Simulation summary

Mg6SiCTe2 [Fm-3m] was studied in DFT (r2SCAN), where its calculated E_gap equals 1.17 eV.

NaRaIrH6 [F-43m] was studied in DFT-PBEsol, where its shear modulus (VRH average) equals 10.26 GPa, its Hill Young's modulus EH equals 28.03 GPa, its elastic stiffness coefficient c11 equals 59.03 GPa, its elastic stiffness coefficient c12 equals 22.60 GPa and its elastic stiffness coefficient c44 equals 6.85 GPa.

The (100) surface plane of trirutile nickel antimonate (4.7 Å thick film) was studied in hybrid DFT (HSE06), where its E_surf equals 1.33 J/m^2.

The (10-10) surface of Sc3ZnGa3Ge2 [P-62m] (11.8 Å film) was studied in r²SCAN+D3(BJ), where its work function equals 3.38 eV.

Within hybrid DFT (HSE06), a Fe_Cu center in Mg3Y3Cu2Zn [P31m] (1 out of 6) (remark: doubtful: it includes the strain energy of another functional's geometry) is found to have a ΔE_sub of 2.39 eV.

Within DFT-PBEsol, ordered Ga0.125Al0.875Sb [Pmm2] is found to have a heat of formation of -0.11 eV/atom.

Within SevenNet-0 (machine-learned potential), S substituting for O in Al2CO [I-42d] (1 in 8) is found to have a ΔE_sub of 3.75 eV.

A Cd_Pd center (next to 4 Ag and 8 Pd) in Pd3Ag [Cmmm] (1 out of 27) was studied in r²SCAN+D3(BJ), where its density of states within about 0.4 eV of the Fermi energy equals 0.915 states/eV per atom.

Within hybrid DFT (HSE06), a Co_Ni center in Na2NiO2 [Cmc21] (1 out of 6) (remark: doubtful: the run may have ended in a false, metastable or unconverged electronic or spin state) is found to have a calculated widest band gap in the vicinity of the Fermi level of 3.468 eV, a calculated energy of the lowest unoccupied state relative to the highest occupied state of 3.468 eV, a total magnetic moment per cell of 1 μ_B and a maximum local spin moment of 1.008 μ_B.

Within mBEEF, Ir2InO6 [P-31m] is found to have a density of states within about 0.4 eV of the Fermi energy of 0.558 states/eV per atom, a spin polarisation in the vicinity of the Fermi level of -25.65 % and a maximum local spin moment of 0.870 μ_B.

BiSb3Se4Te2 [Cm] was studied in DFT (LDA) (remark: doubtful: it includes the strain energy of another functional's geometry), where its heat of formation equals -0.17 eV/atom.

Within DFT (r2SCAN), a Na_Mo center (site 1 of 2) in molybdenum mononitride [P63/mmc] (Na doping level: 25%) is found to have a density of states within about 0.4 eV of the Fermi energy of 0.178 states/eV per atom.

When Sr2MnGe2O7 (P-421m) is measured, the ordered moment is 3.99 μB (for Mn, 2.5 K, neutron powder diffraction). Sr2MnGe2O7 melilite was studied in r²SCAN+rVV10, where its maximum local spin moment equals 4.197 μ_B.

A Sc_i (q = 0) center in Sc6PtBi2 [P31m] (27-atom host supercell, chemical potentials taken from the elemental phases) was studied in DFT (r2SCAN), where its E_f equals 2.50 eV.

Within DFT (LDA), the (100) surface of Sc5SbTe4 [I4/m] (9.2 Å film) is found to have a density of states within about 0.2 eV of the Fermi energy of 0.729 states/eV per atom.

Within DFT-PBEsol, a (10-10)-oriented slab of cesium bromide (ca. 13 Å thick, outermost cesium exchanged for rubidium) is found to have a mean nearest-neighbour (NN) spacing of 3.441 Å, a height difference Δz between the highest and lowest atoms of 10.14 Å and a substituent–host NN distance in the slab of 3.334 Å.

Within DFT (r2SCAN), a Sb_Ge center in La3In4Ge [I4/mcm] (1 out of 4) is found to have a density of states within about 0.4 eV of the Fermi energy of 0.601 states/eV per atom.

A (101)-oriented slab of TiAg (roughly 14 angstroms thick) was studied in DFT (r2SCAN), where its work function equals 4.12 eV.

Within DFT (r2SCAN), ZrIn6 [Fm-3m] is found to have a density of states within about 0.4 eV of the Fermi energy of 0.517 states/eV per atom.

A V_Ag (q = 0) center in AgCuAl6 [Fm-3m] (32-atom simulation cell) was studied in TM (remark: doubtful), where its density of states within about 0.4 eV of the Fermi energy equals 0.388 states/eV per atom.

The (001) surface plane of ullmannite-type IrSbS (12.1 Å thick film) was studied in r²SCAN+rVV10, where its CBM depth below vacuum equals 4.57 eV.

Within DFT-PBEsol, a (100)-oriented slab of SrScIn (film thickness ~7 Å, plane indexed on the ordered lattice, Sn replacing the outermost In atoms) is found to have a work function of 3.23 eV.

A N_C center in LiCO2 [P21/c] (1 out of 8) was studied in DFT-PBEsol, where its a-axis length equals 3.695 Å, its cell length b equals 4.965 Å, its cell parameter along the c axis equals 9.789 Å, its doped-site bond distance d_avg, averaged over the 2 nearest neighbours equals 1.289 Å and its volume change per atom equals -2.779 %.

Within hybrid DFT (HSE06), a S_As center (site 2 of 2) in ordered AlAs0.8Sb0.2 [Cm] (1 out of 12) is found to have a calculated widest band gap in the vicinity of the Fermi level of 1.313 eV and a calculated energy of the lowest unoccupied state relative to the highest occupied state of 0.000 eV.

A V_O (q = 0) center in Sr2FeTaO6 [Fm-3m] (30-atom simulation cell) was studied in r²SCAN+rVV10 (remark: not the ground state), where its total magnetic moment per cell equals 13 μ_B.

Within r²SCAN+D3(BJ)-ATM, ScHCl [R-3m] is found to have a density of states within about 0.4 eV of the Fermi energy of 0.247 states/eV per atom.

A V_Ge (q = 0) center in HfCoGe [P4/nmm] (24-atom simulation cell) was studied in DFT (LDA), where its density of states within about 0.4 eV of the Fermi energy equals 0.750 states/eV per atom.

Within rMS-RPBEl, an Au_Pd center in CsCl-type ScPd (1 out of 16) is found to have a density of states within about 0.4 eV of the Fermi energy of 0.635 states/eV per atom.

Within OFR2, Pt2Au3Ag2 [C2/m] is found to have a density of states within about 0.2 eV of the Fermi energy of 0.418 states/eV per atom.

A Ca_Bi (q = 0) center in Ca5Bi3 [P63/mcm] (32-atom simulation cell) was studied in hybrid DFT (HSE06), where its density of states within about 0.4 eV of the Fermi energy equals 0.268 states/eV per atom.

The (110) surface plane of W2IrRh [P4/mmm] (3.9 Å thick film) was studied in r²SCAN+SOC, where its work function equals 4.58 eV.

Within rVV10, a neutral C-on-Zn antisite in SrZnC2N4 [P21/m] (32-atom cell, from the pure elements) (remark: doubtful: it includes the strain energy of another functional's geometry) is found to have an E_f of 3.27 eV.